Q: What does GFN1-xTB (tight binding) give for In3P2As (I-4m2)?
A: The cell volume per atom is 27.0 Å³ per atom.

Q: What does r2SCAN+D4 give for In2S2Se (R-3m)?
A: The cell volume per atom is 23.5 Å³ per atom.

Q: What does DFT (PBEsol) give for lutetium monobismuthide (LuBi) (Pm-3m)?
A: The cell volume per atom is 26.9 Å³ per atom.

Q: What does DFT (r2SCAN) give for Cd3PbS2Te2 (Pm)?
A: The cell volume per atom is 31.1 Å³ per atom.

Task: estimate the SevenNet-0 (machine-learned potential) result for InMnNiRh (Pmmm).
Answer: cell volume per atom 15.0 Å³ per atom

Q: What does HSE06+D3(BJ) give for Ta2PdS6 (C2/m) (+1% biaxial strain in the (100) plane)?
A: The cell volume per atom is 18.4 Å³ per atom.
Experiment gives unstrained Ta2PdS6 (C2/m) a volume of 19.25 Å³/atom (diffraction).

Q: What does MACE-MPA-0 (machine-learned potential) give for Cu3FeS4 (I-42m)?
A: The cell volume per atom is 17.9 Å³ per atom.

Q: What does DFT (PBEsol) give for silver(I) dicyanamide (AgC2N3) (Pnma) (-2.4% biaxial strain parallel to (100))?
A: The cell volume per atom is 14.5 Å³ per atom.
Experimentally, unstrained AgC2N3 (Pnma) has a volume of 14.53 Å³/atom (diffraction).

Task: estimate the hybrid DFT (HSE06) result for orthorhombic iron disilicide (at 2 GPa).
Answer: cell volume per atom 11.9 Å³ per atom
As measured, FeSi2 (Cmce) at ambient pressure has a volume of 12.54 Å³/atom (diffraction).

Q: What does TPSS give for MgPb3S2SeTe (I4mm) (+1.6% uniaxial deformation along [110])?
A: The cell volume per atom is 28.4 Å³ per atom.

Task: estimate the rev-vdW-DF2 result for cyclododecasulfur (elemental sulfur) (-1.5% biaxial strain parallel to (001)).
Answer: cell volume per atom 24.7 Å³ per atom
As measured, unstrained S (Pnnm) has a volume of 26.05 Å³/atom (diffraction).

Q: What does rVV10 give for ClH2I3LaSc (P3m1)?
A: The cell volume per atom is 25.4 Å³ per atom.